First-principles data

La2MgMnO6 (11-20) (R-3)
functional: r²SCAN+U
surface formation energy: 1.3 J m-2

lithium strontium orthosilicate (Li2SrSiO4) (I-42m)
functional: r2SCAN
lattice thermal conductivity κa at 300 K from r2SCAN BTE calculations: 5.61 W m⁻¹ K⁻¹
κL along b at 300 K (r2SCAN, phonon BTE): 5.61 W m⁻¹ K⁻¹
κph ∥ c (300 K, BTE, r2SCAN): 4.35 W m⁻¹ K⁻¹
phonon MFP at 50% of cumulative κL at 300 K from the Boltzmann transport equation with r2SCAN: 24.5 nm
average lattice thermal conductivity κL at 300 K without isotope scattering (Boltzmann transport equation, r2SCAN): 5.25 W m⁻¹ K⁻¹
four-phonon contribution to the total scattering rate of heat-carrying phonons at 300 K (BTE, r2SCAN): 6.1 %

Cu3O14V4Zn (P1), temperature: 300
functional: Boltzmann equation in PET-OMat, on a structure that the potential relaxed and DFT didn't
remark: without scattering by spins
mean LTC at 300 K (phonon Boltzmann equation, machine-learned force field): 1.31 W m⁻¹ K⁻¹
MLIP-BTE lattice thermal conductivity κL in the best-conducting direction at 300 K: 1.69 W m⁻¹ K⁻¹
MLIP-BTE phonon thermal conductivity at 300 K, minimised over all directions: 0.73 W m⁻¹ K⁻¹
lattice thermal conductivity anisotropy ratio κ_max/κ_min at 300 K (BTE, machine-learned potential): 2.30
direction-averaged LTC in the isotopically pure limit at 300 K (MLP-based phonon BTE): 1.31 W m⁻¹ K⁻¹
phonon thermal conductivity along a at 300 K from the BTE with MLIP force constants: 1.28 W m⁻¹ K⁻¹

Cd2ClP3 (C2/c)
functional: Boltzmann equation in the hybrid HSE06
coherence fraction κC/κL at 300 K (HSE06, BTE): 4.29 %
highest-to-lowest directional ratio of lattice thermal conductivity κl at 300 K obtained by solving the BTE with HSE06: 1.70
lowest principal lattice thermal conductivity (LTC) at 300 K from an HSE06 phonon BTE calculation: 1.82 W m⁻¹ K⁻¹
phonon ⟨Γ/ω⟩ at 300 K (HSE06, BTE): 2.71 %
orientation-averaged phonon thermal conductivity at 300 K calculated with the HSE06 hybrid functional: 2.39 W m⁻¹ K⁻¹

CuSb2Y (1 1 3) (P4/nmm)
functional: r2SCAN
surface formation energy: 0.8 J m-2

OsZr5 (C2/m)
functional: r²SCAN, from the optical spectrum
free-carrier plasma frequency ωp: 3.92 eV

Ge2O6Zr (P-31m), carriers: electrons
functional: PBEsol, with HSE06's band energies
acoustic-phonon resistivity share ρac/ρ for electrons (nearest 5%): 5 %
HSE06 electron DOS effective mass: 3.77 m_0

V4O7 (P-1)
functional: HSEsol
calculated E_gap: 1.4 eV
observed: band gap 0.15 eV

germanium(II) telluride (GeTe) (Pnma)
functional: HSE06 with spin-orbit coupling
calculated E_gap: 0.5 eV
observed: GeTe (amorphous): optical gap 0.5 eV (300 K, photon energy where absorption coefficient is 100 cm-1, optical absorption)

silver gallium ditelluride (AgGaTe2) (I-42d)
functional: r²SCAN+rVV10
calculated Kane parameter Ep for the transition across the lowest direct bandgap: 3.41 eV

Te5V (Cmcm)
functional: r²SCAN+rVV10
crystal density: 6.03 g/cm^3
energy relative to competing phases: 73 meV/atom
E_coh per atom: 3.11 eV atom⁻¹
DOS at EF: 0.12 per eV per atom

orthorhombic perovskite calcium hafnium oxide, carriers: holes
functional: HSE06 with spin-orbit coupling where it matters, at 300 K
m*_DOS,h (HSE06): 1.74 m_0

AcAgSe2 (1 1 -1) (P21/c)
functional: r2SCAN
surface formation energy: 0.5 J m-2

B2 AgLa
functional: r2SCAN
average volume per atom: 28 Å³/atom
observed: volume 26.58 Å³/atom (diffraction)

Br12Mn5Sr (C2/m)
functional: r²SCAN+U+rVV10
G: 11 GPa
Young's modulus: 27 GPa

Ba6O8Th (Fm-3m)
functional: Boltzmann equation in r²SCAN
r2SCAN BTE coherent share of κ_lat at 300 K: 24.00 %
ratio of κL in the most conductive direction to that in the least conductive at 300 K (Boltzmann transport, r²SCAN): 1.00
lattice thermal conductivity along the least conductive direction at 300 K (BTE, r2SCAN): 1.58 W m⁻¹ K⁻¹
average phonon linewidth-to-frequency ratio at 300 K from the Boltzmann transport equation with r2SCAN: 7.85 %
Tr(κL)/3 at 300 K from DFT (r2SCAN) and the Boltzmann transport equation: 1.58 W m⁻¹ K⁻¹
r2SCAN orientationally averaged lattice thermal conductivity κ_lat for 20 nm grains at 300 K: 1.15 W m⁻¹ K⁻¹